According to r2SCAN meta-GGA, MnGeSi2N5 (P21/m) has a largest atomic moment of 3.18 μB, a magnetisation of 0.00 T and a lead of parallel spins over the best other order of -101 meV per magnetic atom.

According to r2SCAN+rVV10, monoclinic GaAlTeSe2(130) surface (Cc) has a surface energy of 0.51 J/m2.

According to r2SCAN meta-GGA, tetragonal ordered Ba0.8Sr0.2O (I4/m) has a density of 5.82 g/cm³, an energy above competing phases of 15 meV/atom and a cohesive energy of 5.20 eV/atom.

According to r2SCAN meta-GGA, the (011) surface of TlMgGaF6 (Imma) has a surface energy of 0.65 J/m2.

According to r2SCAN+rVV10, tetragonal Na2CdOF2 (I4/mmm) has a shear modulus of 43 GPa and a Young's modulus of 109 GPa.

According to r2SCAN meta-GGA, Nb3CrFe2C (Fd-3m) has an energy of formation of -0.20 eV/atom.

According to r2SCAN meta-GGA, trigonal ZrSi2N4 (P-3m1) has a net moment of 0.00 μB/atom.

At the r2SCAN+U level, HTB-ferric fluoride (Cmcm) shows a volume of 14.9 Å³/atom. Experimentally, FeF3 (R-3c) has a volume of 12.98 Å³/atom (diffraction).

According to r2SCAN meta-GGA, monoclinic MgReN3 (Cc) has a shear modulus of 25 GPa and a Young's modulus of 68 GPa.

At the r2SCAN meta-GGA level, trigonal RaOs2O6 (P-31m) shows a density of 8.19 g/cm³, an energy above competing phases of -10 meV/atom and a cohesive energy of 5.50 eV/atom.

At the r2SCAN+rVV10 level, monoclinic stannic selenide (C2/m) (no spin) shows a volume of 34.0 Å³/atom. Experiment gives SnSe2 (P-3m1) a volume of 25.74 Å³/atom (diffraction).

According to r2SCAN meta-GGA, monoclinic YTa3N6 (P21/c) has a volume of 12.2 Å³/atom.

According to r2SCAN+rVV10, monoclinic CuWF8 (P21) has a largest atomic moment of 0.72 μB, a magnetisation of 0.00 T and a lead of parallel spins over the best other order of -42 meV per magnetic atom.

According to r2SCAN meta-GGA, cubic copper cobalt sulfide (Fd-3m) has a calculated band gap of 0.00 eV. Experimentally, it has a band gap of 0 eV (a metal, no gap).

At the r2SCAN+U level, monoclinic gallium sesquioxide (C2/c) shows a calculated least direct gap of 2.97 eV. In experiments on Ga2O3 (β, C2/m), the smallest direct gap is 4.9 eV (ARPES).

According to r2SCAN+rVV10, trigonal Si3P4 (P-3m1) has an energy of formation of -0.14 eV/atom.